First-principles data

crystal  space group  case  experimental value  functional  remark  ΔH_f [eV per atom]
trigonal WHfCN  P3m1, no. 156  -  -  PET-OMAD-S (machine-learned potential)  -  -0.73
W4S3O5  Cm  sheet, 1 layer  -  optB88-vdW  doubtful: it includes the strain energy of another functional's geometry  -1.64
tetragonal yttrium oxychloride  P4/nmm, no. 129  -  formation enthalpy = -1020 kJ/mol (powder, 298 K, oxide melt drop solution calorimetry)  SCAN  doubtful: it includes the strain energy of another functional's geometry  -3.48
BiSb3SSe5  Cm  -  -  DFT-LDA  doubtful: it includes the strain energy of another functional's geometry  -0.25
trigonal Al2NP  P3m1, no. 156  -  -  revPBE+D3(BJ)  doubtful: it includes the strain energy of another functional's geometry  -0.68
rock-salt TiN  Fm-3m  -  formation enthalpy = -336.6 kJ/mol (NaCl type)  DFT (PBEsol)  doubtful: it includes the strain energy of another functional's geometry  -1.95
tetragonal barium trisulfide  P-42_1m, no. 113  -  -  DFT (PBE)  -  -1.08
WHf3S5Se3  Pm  -  -  DFT (r2SCAN)  doubtful: it includes the strain energy of another functional's geometry  -1.23
monoclinic In2Sc3N5  C2/m, no. 12  -  -  DFT (PBEsol)  -  -1.16
monoclinic PtPd2TiSi3Ge  Pm, no. 6  -  -  DFT (PBEsol)  -  -0.54
monoclinic Sn4VS10  C2/m, no. 12  -  -  DFT-LDA  doubtful: it includes the strain energy of another functional's geometry  -0.58
trigonal Nb3Ta3C2N  P3, no. 143  -  -  PET-MAD-S 1.6 (machine-learned potential)  -  -0.79